## PaPtZn2 (#225)
r²SCAN results
density: 13.02 g/cm³
energy above competing phases: 251 meV/atom
cohesive energy: 4.12 eV/atom
states at Fermi level: 0.21 per eV per atom

## rubidium cadmium tribromide (#62)
HSE06 results
calculated least direct gap: 4.21 eV

## CaRhGe (P4/nmm)
r²SCAN results
volume: 20.2 Å³ per atom

## BaLaCuO4 (#107), neutral O vacancy (V_O)
r²SCAN results
change of the net moment by a vacancy: 0.00 μB

## Dion–Jacobson layered perovskite CsSr2Nb3O10
r²SCAN results
density: 5.17 g/cm³
energy above competing phases: -13 meV/atom
cohesive energy: 6.32 eV/atom

## silicon doped with phosphorus at a concentration of 8.5×10¹⁴ cm⁻³
effective-mass theory with HSE06 parameters and dopant level, in ionisation statistics results
freeze-out temperature: 58.8 K

## Zn2NBr (#33), (110) surface plane
r2SCAN+rVV10 results
surface energy: 0.83 J/m²

## La2TeF4 (#166)
r²SCAN results
net moment: 0.00 μB per atom

## BaPdH2 (#123), (110) surface plane
r²SCAN results
surface energy: 0.38 J/m²

## LaErCl6 (#147)
r2SCAN+rVV10 results
density: 4.38 g/cm³
energy above competing phases: 20 meV/atom

## surface made up of HS–Si–O–Si–H dimer units
Quantum ESPRESSO (PBE, equivalent core) results
Si 2p shift of the right atom: 1.06 eV

## V3Cu11Sb2 (#99)
LDA results
energy of formation: 0.03 eV per atom

## YWN3 (#9), (010) surface plane
r²SCAN results
surface energy: 1.31 J/m²

## layer of AlGaAs2 on −1.2%-strained GaAs, starting with the cation plane
GGA-PBEsol results
size of the barrier's strain: 1.33 %

## SrPd2As2 (I4/mmm)
r²SCAN results
net moment: 0.00 μB per atom

## m-lanthanum orthoniobate
HSE06 results
calculated least direct gap: 5.41 eV
experimental value: band gap 4.35 eV (monoclinic fergusonite, powder, UV-vis diffuse reflectance)